Calculations on Sn4CuAu3 (C2/m, No. 12) (-3% biaxial strain in the (001) plane, other dimensions held) with LDA yield a calculated band gap of 0.00 eV.

Calculations on a 2D form of BiAgCl4 (+4% uniaxial strain along a shortest lattice vector) with HSE06@PBE yield a calculated band gap of 2.92 eV.

With WC, we obtain for GaAl2PAs2 (P3m1) (+2.25% biaxial strain in the (0001) plane) a calculated band gap of 0.63 eV.

Calculations on Al2GaInO6 (Cm, No. 8) (-1.5% biaxial strain in the (100) plane) with PBE+D4 yield a calculated band gap of 2.62 eV.

In experiments on unstrained AlN (wurtzite, P63mc), the band gap is 6.2 eV (298 K). With PBEsol+D3(BJ), we obtain for AlN (aluminium nitride) (+1% uniaxial strain along [0001], other dimensions held) a calculated band gap of 4.15 eV.

As measured, Li2O (Fm-3m) has a band gap of 8.0 eV. With PBE, we obtain for Li2O (lithia) (Pn-3m, No. 224) a calculated band gap of 2.73 eV.

With PBE, we obtain for TiZrSr2O6 (P4/mmm, No. 123) a calculated band gap of 1.79 eV.

In the lab, NbCuO3 (phase not stated) shows a band gap of 2.0 eV (approximate). Calculations on NbCuO3 (R-3c, No. 167) with PBE yield a calculated band gap of 0.33 eV.

With HSE06@PBE, we obtain for Hf2In2O7 (C2/m, No. 12) a calculated band gap of 4.25 eV.

Calculations on MoTiN2 (P-6, No. 174) (-0.8% biaxial strain in the (0001) plane) with PBEsol yield a calculated band gap of 0.00 eV.

In the lab, unstrained NaF (NaCl structure, Fm-3m) shows a band gap of 11.6 eV. Calculations on B1 sodium fluoride (+1.5% biaxial strain in the (111) plane) with GW (G0W0@PBE) yield a calculated band gap of 10.45 eV.

With r2SCAN, we obtain for MnCoGe (P63/mmc) a calculated band gap of 0.00 eV.

With r²SCAN+D3(BJ), we obtain for GaAuS2 (P3m1, No. 156) (on the lattice of InGaS2) a calculated band gap of 0.00 eV.

With HSE06@PBE, we obtain for Sn4S3Se5 (Cm) (-4.5% biaxial strain in the (010) plane, other dimensions held) a calculated band gap of 0.83 eV.

Calculations on cubic FeBaO3 (spins alternating (111) planes) with BLYP yield a calculated band gap of 0.00 eV.

Measurements on ZnMgO2 (alloy, P63mc) find a band gap of 4.5 eV (film). With GW (G0W0@PBE), we obtain for ZnMgO2 (P4/mmm, No. 123) (+1.5% biaxial strain in the (001) plane) a calculated band gap of 3.13 eV.

With HSE06, we obtain for Al4Sb3As (Amm2, No. 38) a calculated band gap of 1.02 eV.

Calculations on SnGeSi8C10 (Pm) (+5.4% shear strain between [001] and [010]) with HSE06@PBE yield a calculated band gap of 1.81 eV.

With r2SCAN, we obtain for Al2B3N5 (Cm) a calculated band gap of 3.08 eV.

Calculations on Ga3InSe4 (Cm, No. 8) (+1.6% biaxial strain in the (100) plane, other dimensions held) with PBEsol+D3(BJ) yield a calculated band gap of 0.35 eV.

Calculations on Cu2GeO2 (C2/c, No. 15) with PBE0 yield a calculated band gap of 3.06 eV.

Measurements on unstrained ZrTiO4 (alloy, Pbcn) find a band gap of 3.65 eV (diffuse reflectance at room temperature). With AM05, we obtain for ZrTiO4 (zirconium titanate) (Cm, No. 8) (+2.4% biaxial strain in the (010) plane) a calculated band gap of 2.94 eV.

With HSE06@PBE, we obtain for BiSbO4 (bismuth antimonate) (Cmmm, No. 65) (-0.8% biaxial strain in the (001) plane) a calculated band gap of 1.86 eV.

Calculations on AgNO3 (silver(I) nitrate) (R-3c, No. 167) (on the lattice of NaNO3) with HSE06@PBE yield a calculated band gap of 3.17 eV.